Experiment gives Fe2TiO5 (C2/c) a volume of 10.43 Å³/atom (diffraction). Within r²SCAN+U, Fe$_2$TiO$_5$ (space group Cc) is found to have a volume per atom of 10.5 Å3/atom.
LaYSiS$_5$ (space group P2$_1$/c) was studied in r²SCAN+rVV10, where its crystal density equals 3.90 g/cm³, its signed distance to the hull of all other phases (positive above) equals 42 meV per atom and its cohesive energy (E$_{coh}$) equals 5.43 eV per atom.
Within r2SCAN meta-GGA, W4B (space group C2/m) is found to have a magnetization M of 0.00 μ_B/atom.
TiRuTeO$_7$ (space group P2$_1$) was studied in r²SCAN+rVV10, where its magnetization M equals 0.00 μ_B/atom.
La$_2$Tc$_3$O$_9$ (space group Pmma) was studied in HSE06 hybrid DFT, where its calculated bandgap energy equals 2.52 eV.
Within r2SCAN meta-GGA, the Co$_6$AlGe (100) surface (space group P4/mmm) is found to have an E$_{surf}$ of 1.96 J/m².
Within HSE06 hybrid DFT, CaMn$_3$O$_4$ (space group Pmn2$_1$) is found to have a calculated direct band gap of 2.24 eV.
Within r²SCAN+rVV10, SbB$_2$CO$_6$ (space group P1) is found to have a heat of formation of -1.90 eV per atom.
PtTiSF$_6$ (space group Pmmn) was studied in r²SCAN+U+rVV10, where its heat of formation equals -2.25 eV per atom.
Within r2SCAN meta-GGA, MnCo$_2$ZnAl$_4$ (space group R-3m) is found to have a largest local moment of 3.24 μ_B, a saturation magnetic polarisation J$_s$ of 0.00 T, a Fermi-level spin polarization magnitude of 0.00 % and an E(lowest non-FM order) − E(FM) of -20 meV per magnetic atom.
Tl$_4$TiO$_4$ (space group P2$_1$/c) was studied in r²SCAN+rVV10, where its magnetization M equals 0.00 μ_B/atom.
Mn4Rh2IrGa (space group I-4m2) was studied in r2SCAN meta-GGA, where its volume per atom equals 13.9 Å3/atom.
When W0.6N (alloy, δ_H^IV, P63) is measured, the density is 10.63 g/cm³ (film, X-ray density from approximate composition). Within r2SCAN meta-GGA, W3N5 (space group Cm) is found to have a crystal density of 12.51 g/cm³, a signed distance to the hull of all other phases (positive above) of 35 meV per atom, a cohesive energy (E$_{coh}$) of 6.47 eV per atom and a density of states at the Fermi energy of 0.02 per eV per atom.
Tl2InTaS5 (space group Cc) was studied in r2SCAN meta-GGA, where its heat of formation equals -0.79 eV per atom.
Within r2SCAN meta-GGA, ScIn$_3$O$_6$ (space group R-3) is found to have a crystal density of 6.46 g/cm³, a signed distance to the hull of all other phases (positive above) of 31 meV per atom and a cohesive energy (E$_{coh}$) of 5.15 eV per atom.
MgMoF$_8$ (space group P-3) was studied in HSE06+D3, where its volume per atom equals 13.3 Å3/atom.
MoSi$_2$As$_4$ (space group P6$_3$/mmc) was studied in r²SCAN+rVV10, where its G-modulus equals 31 GPa and its elastic modulus equals 77 GPa.
Within r²SCAN+rVV10, Y$_4$TiSb$_5$ (space group P-3m1) (remark: the magnetic order is undecided) is found to have a largest local moment of 0.70 μ_B, a saturation magnetic polarisation J$_s$ of 0.04 T, a Fermi-level spin polarization magnitude of 1 % and an E(lowest non-FM order) − E(FM) of 1 meV per magnetic atom.
Within PBEsol+DMFT at 600 K with a fixed double counting, LiFe$_3$PdAl$_5$ (space group R3m) (double counting: fixed, kelvin: 600) is found to have a share of the density of states projected onto magnetic ions at the poorer gap edge in dynamical mean-field theory (0 if there is no gap or a wide band sets it) of 0.00 %.
Within r2SCAN meta-GGA, CaAgCuCl$_4$ (space group Pnma) is found to have a crystal density of 3.49 g/cm³, a signed distance to the hull of all other phases (positive above) of 31 meV per atom and a cohesive energy (E$_{coh}$) of 3.51 eV per atom.
Cu2NiO3 (space group P2/c) was studied in r²SCAN+U, where its heat of formation equals -0.94 eV per atom.
Hf$_2$W$_7$Bi (space group P4/mmm) was studied in r2SCAN meta-GGA, where its magnetization M equals 0.00 μ_B/atom.
CsMn$_2$TlSb$_2$ (space group P4mm) was studied in r²SCAN+rVV10, where its volume per atom equals 30.7 Å3/atom.
Within r2SCAN meta-GGA, Co$_3$Ge (space group Pm-3m) is found to have a volume per atom of 11.5 Å3/atom.
CaAgCoF$_6$ (space group C2) was studied in r²SCAN+U, where its volume per atom equals 14.4 Å3/atom.
Ba$_2$BiCoO$_5$ (space group Pna2$_1$) was studied in r²SCAN+U, where its heat of formation equals -2.10 eV per atom.
Within r2SCAN meta-GGA, ScNbO$_3$ (space group Cmc2$_1$) is found to have a heat of formation of -3.24 eV per atom.
ReBrCl$_3$ (space group Pbca) was studied in HSE06 hybrid DFT, where its calculated bandgap energy equals 2.46 eV.
AuRuF$_7$ (space group P2$_1$2$_1$2$_1$) was studied in r²SCAN+rVV10, where its heat of formation equals -1.65 eV per atom.
Within r2SCAN meta-GGA, Mo$_5$N$_4$ (space group P3m1) is found to have a volume per atom of 10.7 Å3/atom.
Within HSE06 hybrid DFT, NiCrF$_6$ (space group R-3) is found to have a calculated direct band gap of 2.36 eV.
Within r2SCAN meta-GGA, GeTaO$_4$ (space group Pmmn) is found to have a magnetization M of 0.00 μ_B/atom.